{"compound": "MgAsP", "space_group": "C222, orthorhombic", "system": "[001]–[010] shear strain: +1.5%", "method": "DSH", "calculated lowest direct bandgap [eV]": 1.807, "median optical transition energy E_med [eV]": 4.879}
{"compound": "indium germanate", "space_group": "Fd-3m, cubic", "system": "biaxially strained by +0.75% in the (111) plane", "method": "PET-OMAD-S (machine-learned potential)", "volume [Å³/atom]": 11, "lab value": "unstrained In2Ge2O7 (C2/m): volume 12.73 Å³/atom (300 K, diffraction)"}
{"compound": "Y2AsPO6", "space_group": "R3m, rhombohedral", "method": "r2SCAN", "m_e* [m_0]": 1.05}
{"compound": "Hf4MnCu", "space_group": "P4/mmm, tetragonal", "system": "+0.5% [100] uniaxial strain", "method": "PBEsol", "calculated bandgap [eV]": 0.0}
{"compound": "Pd4Ni4Si3Ge", "space_group": "I4mm", "method": "optB88-vdW", "remark": "doubtful: it includes the strain energy of another functional's geometry", "enthalpy of formation [eV/atom]": -0.5}
{"compound": "LaY2Co4Pb2", "space_group": "C2/m, monoclinic", "method": "PBEsol", "spin polarization ratio near the Fermi energy [%]": -8.74, "highest spin moment of any atom [μ_B]": 0.737}
{"compound": "Ba2CuO3", "space_group": "Immm, orthorhombic", "system": "-1.2% [010] uniaxial strain", "method": "PBEsol", "volume [Å³/atom]": 16}
{"compound": "Nb5Au3", "space_group": "P4/mmm, tetragonal", "method": "HSE06", "enthalpy of formation [eV/atom]": -0.1}
{"compound": "MgHCl", "space_group": "P63/mmc, hexagonal", "system": "biaxially strained by +0.75% in the (11-20) plane", "method": "GLLB-SC", "m_e* [m_0]": 0.49}
{"compound": "SRO", "space_group": "P63mc, hexagonal", "method": "PBEsol", "mean density of states in a window of roughly ±0.2 eV centred on E_F [states/eV per atom]": 0.648, "Voigt–Reuss–Hill shear modulus [GPa]": 21.13, "aggregate Young's modulus Y (VRH) [GPa]": 57.60, "stiffness matrix element C11 [GPa]": 109.1, "stiffness matrix element C12 [GPa]": 48.11, "stiffness matrix element C13 [GPa]": 12.92, "lab value": "SrRuO3 (Pnma): shear modulus 60.1 GPa (sound velocities), Young's modulus 161 GPa (sound velocities)"}
{"compound": "IrRh3Al12", "space_group": "Imm2", "system": "+5.4% shear strain between [100] and [001]", "method": "r2SCAN", "calculated bandgap [eV]": 0.0}
{"compound": "ScWF6", "space_group": "Fm-3m", "method": "PBEsol", "enthalpy of formation [eV/atom]": -2.8}